AuBiS2 (Amm2); vdW-DF-C09; N(E) within ~0.2 eV of EF: 0.217 states/eV per atom; mean magnitude of the group velocity on the Fermi surface: 7.379 10⁵ m/s
zirconium(IV) sulfide (ZrS2), 2D sheet, +2.4% in-plane uniaxial strain perpendicular to the shortest lattice vector; GGA-PBEsol (remark: without LO-TO splitting); ω_max(Γ): 335 cm^-1
zinc-blende SiGe; r2SCAN meta-GGA; energy relative to the C2/m phase: 3.79 meV per atom
Ta5Pt3Si8 (No. 6); r2SCAN meta-GGA; volume per atom: 15.1 Å^3/atom
Cs4SbFeO5 (Cm); PBE+U; unit-cell parameter a: 11.29 Å; lattice constant b: 6.978 Å; lattice constant c: 8.345 Å; conventional unit cell angle β: 100.1 degrees
Hf2ZrGeO8 (No. 160); GGA-PBE; me*: 2.08 m0
Re2S3Se (No. 160), constrained to the W2S3Se lattice; PBE+D3(BJ); net magnetic moment μ: 0.06 μB/atom
InCu7O4 (No. 12), +2.25% (001) biaxial strain; GGA-PBEsol; lowest ω_opt(Γ) (< 0 if imaginary): 32.52 cm^-1
InH3 (R-3c), on the lattice of RuH3; GGA-PBE; N(E) within ~0.4 eV of EF: 0.050 states/eV per atom
TiCoCuAl (No. 47); GGA-PBE; N(E) within ~0.2 eV of EF: 0.799 states/eV per atom; mean magnitude of the group velocity on the Fermi surface: 3.211 10⁵ m/s
SrSnBr4 (No. 129); r2SCAN+rVV10; me*: 0.56 m0
Cs3RbFeO3 (No. 2); r2SCAN meta-GGA; calculated lowest unoccupied minus highest occupied band energy on the Brillouin-zone sampling grid (can exceed the band gap, 0 if smaller than 0.1 eV): 1.08 eV
Ba2SrTi3O9 (No. 25), [100] axis strained uniaxially by +0.5%; GGA-PBE; volume per atom: 13.1 Å^3/atom
silver aluminium telluride (AgAlTe2) (No. 38); r2SCAN+D3(BJ)-ATM; volume per atom: 27.4 Å^3/atom [observed: AgAlTe2 (I-42d): volume = 29.31 Å³/atom (diffraction)]
CrAs (Pnma); GGA-PBE; volume per atom: 15.9 Å^3/atom [observed: volume = 15.57 Å³/atom (diffraction)]
In3Se2S (No. 8), +2% (100) biaxial strain; PBE+D3(BJ); volume per atom: 29.1 Å^3/atom